Computed values

2H-SnS<sub>2</sub> in P-3m1, #164, +1.8% shear strain between [1-100] and [0001] by vdW-DF-cx (remark: without LO-TO splitting) → highest zone-center phonon 329 cm⁻¹; vs experiment: unstrained SnS2 (P-3m1): highest zone-centre phonon 339 cm⁻¹ (single crystal, room-temperature far-infrared reflectivity)
GaPO4 in I-4, on the lattice of AlPO4 by SevenNet-0 (machine-learned potential) (remark: without LO-TO splitting) → highest zone-center phonon 1005 cm⁻¹